Computed values

We ran AM05 on NiPt2 (Cmcm) (in the Ir2Ni lattice) and found that its net magnetic moment is 0.37 μB per atom.
When Ga2Ru (Fddd) (under biaxial strain of +0.5% in the (001) plane) is calculated with QSGW, the calculated band gap is 0.60 eV. As measured, unstrained Ga2Ru (Fddd) has a band gap of 0.42 eV.
We ran r2SCAN-L on Ru7Ti5 (P-3m1) and found that its density of states within about 0.4 eV of the Fermi level is 1.106 states/eV per atom.
When ZnS (P63mc) (at 2.5 GPa) is calculated with DFT-HSE06, the volume is 19.3 Å³ per atom. In experiments on ZnS (4-layer polytype, P63mc) at ambient pressure, the volume is 19.81 Å³/atom (diffraction).
We ran DFT-PBEsol on TiMoMgC (P63mc) (on the lattice of TiMoInC) and found that its density of states within about 0.2 eV of the Fermi level is 0.730 states/eV per atom.
We ran DFT-PBEsol on Ag2KPCl6 (R3) (under biaxial strain of +3% in the (0001) plane) and found that its mean electron effective mass is 1.24 electron masses.
We ran DFT-r2SCAN on AlNiCo7Ta3 (P3m1) and found that its formation energy is -0.17 eV per atom.
We ran DFT-HSE06 on pyrite TiO2 and found that its mean electron effective mass is 0.78 electron masses. When TiO2 (anatase, I41/amd) is measured, the electron mass is 1 m_e (single crystal).